DFT-PBE run on FeCoB₂ (100) surface [#31], 9.0 Å thick film finished: surface energy σ = 2.99 J m-2
DFT-PBEsol run on Nb₂O₅ (010) surface [#59], 19.3 Å thick film finished: average distance from each atom to its closest neighbor = 1.844 Å, z_max − z_min of the slab's atomic positions = 17.34 Å, smallest interatomic separation = 1.760 Å
DFT-HSE06 run on alpha-cristobalite SiO2 [P43212], (001) surface, 7.0 Å film finished: theoretical minimum direct band gap = 5.261 eV [lab value: bulk SiO2 (P42/mnm): optical gap 8.75 eV (single crystal, 290 K, optical absorption threshold)]
PBEsol+D3(BJ) run on ordered MgS₀.₅Se₀.₅ [#160], point defect Cd_Mg (next to 3 S and 1 Se), 1 in every 14 substituted (remark: doubtful: it includes the strain energy of another functional's geometry) finished: substitution energy E_sub = 1.61 eV
DFT-PBE run on MoCoSi, (110) slab, ca. 8 Å thick, in the ordered crystal's own setting, outermost Co sites occupied by Pt finished: density of electronic states g(E) within roughly 0.2 eV on either side of the Fermi level = 0.539 states/eV per atom, near-EF spin polarization = 52.93 %, largest local magnetic moment (spin contribution) = 0.670 Bohr magnetons
AM05 run on Sr [#229] finished: theoretical band gap Eg = 0.00 eV [lab value: Sr (fcc, Fm-3m): band gap 0 eV (a metal, no gap)]
vdW-DF-cx run on CuAl₂S₄ [#160], two-dimensional (2D) nanosheet, 1L finished: cleaving energy = 0.85 J m-2
WC run on Sn₃SSeTe [#156], point defect Seᵢ×, 24-atom supercell, referenced to the pure elements finished: E_form = 2.26 eV